DFT results

* C2P2O6Te2 (space group C2/c), at 6 GPa: HSE06+D3 calculated min. direct gap 2.637 eV, hole conductivity effective mass (directional harmonic mean) 0.435 m_e
* monoclinic Ba2BiTaO6, biaxial ε∥ = +1.5%, (010) plane: hybrid DFT (HSE06) calculated min. direct gap 3.554 eV, energy relative to the unstrained structure 4.821 meV/atom, average in-plane normal stress (+ tensile, − compressive) 3.478 GPa; vs lab value: Ba2BiTaO6 (R-3): band gap = 3.2 eV (film, 40 nm, optical absorption)
* tetragonal RbMnBi (space group P4/nmm): DFT (LDA) calculated min. direct gap 0.452 eV
* MoF6 (space group P-31m), at 1.5 GPa: HSE06+D3 calculated min. direct gap 6.039 eV
* cubic Xe (xenon) (space group Fm-3m): HSE12+SOC calculated min. direct gap 7.272 eV, median photon energy hν for optical transitions 11.12 eV; vs lab value: Xe (fcc, Fm-3m): band gap = 9.3 eV
* monoclinic Mg2BeHg9S6Te6 (space group Cm): B3LYP calculated min. direct gap 0.618 eV
* trigonal ordered In0.75Ga0.25Se (space group P3m1): r2SCAN+D3(BJ) calculated min. direct gap 0.781 eV
* orpiment (As2S3) (space group P21/c), -2.4% uniaxial strain along [001]: HSE06+D3(BJ) calculated min. direct gap 3.003 eV; vs lab value: unstrained As2S3 (phase not stated): smallest direct gap = 2.9 eV (single crystal, 10 K, strong direct-transition edge, optical absorption)
* orthorhombic C4H6I2N2Zn (space group Cmcm), at 8 gigapascals: RS-DDH calculated min. direct gap 5.071 eV
* triclinic CuBiW2O8 (space group P1): sX-LDA calculated min. direct gap 2.490 eV; vs lab value: smallest direct gap = 1.95 eV (powder, optical absorption)
* monoclinic BaSrSc2F10 (space group C2): rSCAN calculated min. direct gap 7.164 eV
* trigonal In6GaAlN8 (space group P3m1): HSE06@PBE calculated min. direct gap 1.275 eV